Computed values

HfTi4InGaC3 (R3m) was studied in r²SCAN, where its E_f equals -0.87 eV atom⁻¹. Zn4In2O7 (P63/mmc) was studied in HSE, where its minimum direct CB1–CB2 splitting near the CBM (HSE06, up to 5 eV) equals 0.07 eV and its HSE06 limited electron DOS mass equals 0.27 m_e. Within HSE, gadolinium sesquioxide (Ia-3) is found to have a calculated minimum direct energy gap of 5.18 eV. Experimentally, Gd2O3 (C2/m) has an optical gap of 5.1 eV (roughly, at an unstated temperature, by electron energy-loss spectroscopy, on a thinned polycrystal). Within r²SCAN+rVV10, Bi4CuRh4SnIr3Te3Se8 (R3) (temperature: 300) is found to have a lattice thermal conductivity along the most conductive direction at room temperature (BTE, r2SCAN) of 2.83 W m⁻¹ K⁻¹, an isotropic average of the lattice thermal conductivity tensor at room temperature without isotopic disorder (phonon Boltzmann equation, r2SCAN meta-GGA) of 2.45 W m⁻¹ K⁻¹, a four-phonon contribution to the total scattering rate of heat-carrying phonons at room temperature (BTE, r2SCAN) of 16.4 %, a Λ at κ_cum/κL = 0.5 (r2SCAN phonon BTE, 300 K) of 67.8 nm, a r2SCAN-BTE κl ∥ a at room temperature of 2.24 W m⁻¹ K⁻¹ and a lattice thermal conductivity along the b axis at room temperature (BTE, r2SCAN) of 2.24 W m⁻¹ K⁻¹. Pd2Al (210) (Fm-3m) was studied in GGA-PBEsol, where its vacuum work function equals 4.53 eV. Within r²SCAN+rVV10, PdPtSe3 (P2/c) is found to have a net magnetization of 0.00 μB/atom. Ca2Mg2(CN2)N2 (R-3m) was studied in HSE, where its calculated band gap equals 4.06 eV. Within r²SCAN+rVV10, PbSnGeSe3 (P3m1) is found to have an E_f of -0.41 eV atom⁻¹.